Calculated properties

With PBEsol+U, we obtain for Zn2SeTe in P3m1 (under biaxial strain of -1% in the (11-20) plane) an atomic volume of 24.1 Å3/atom.
Calculations on Mo3Ta3C4Si2 in P-3m1 with GGA-PBE yield an atomic volume of 12.5 Å3/atom.
With GGA-PBE, we obtain for ZrTa3N4 in R-3m (at 2 GPa) an atomic volume of 11.0 Å3/atom.
With PET-OMat-S (machine-learned potential), we obtain for AlGa2YN4 in Pm ([100] axis strained uniaxially by +0.8%) an atomic volume of 13.0 Å3/atom.
Calculations on Ga3InP4 in R3m ([1-100] axis strained uniaxially by +1.2%) with PET-OMat-S (machine-learned potential) yield an atomic volume of 22.4 Å3/atom.
Calculations on RuWCN in Pmm2 with MACE-MPA-0 (machine-learned potential) yield an atomic volume of 9.8 Å3/atom.
Experimentally, AlSb (F-43m) has a volume of 28.86 Å³/atom (diffraction). Calculations on wurtzite AlSb with GGA-PBEsol yield an atomic volume of 29.3 Å3/atom.
Experimentally, CdS (F-43m) has a volume of 24.81 Å³/atom (diffraction). With PBE+D3(BJ), we obtain for CdS in P-6m2 an atomic volume of 20.4 Å3/atom.
With PET-OMat-S (machine-learned potential), we obtain for AlCr2B2 in Cmmm (under biaxial strain of -1% in the (100) plane) an atomic volume of 9.3 Å3/atom.
With GGA-PBEsol, we obtain for Ba2Zn3As2O2 in I4/mmm (-3% biaxial strain in the (100) plane) an atomic volume of 18.0 Å3/atom.
Calculations on RuCo2NiSi8 in Pmmm with r²SCAN yield an atomic volume of 13.2 Å3/atom.
With SevenNet-l3i5 (machine-learned potential), we obtain for NiCo3GeSi3 in Pm (remark: doubtful: it relaxed to a cell whose proportions differ from the given one's by over 8%) an atomic volume of 12.2 Å3/atom.
With MACE-MPA-0+D3(BJ) (machine-learned potential), we obtain for SnOS in P213 an atomic volume of 15.5 Å3/atom.
With PBE+D3(BJ), we obtain for Pt2SSe3 in P-1 an atomic volume of 19.2 Å3/atom.
Calculations on Cu3Li in I4/mmm with GGA-PBEsol yield an atomic volume of 11.6 Å3/atom.
Calculations on CdPbSSe in Pmm2 with PET-OMat-S (machine-learned potential) yield an atomic volume of 27.7 Å3/atom.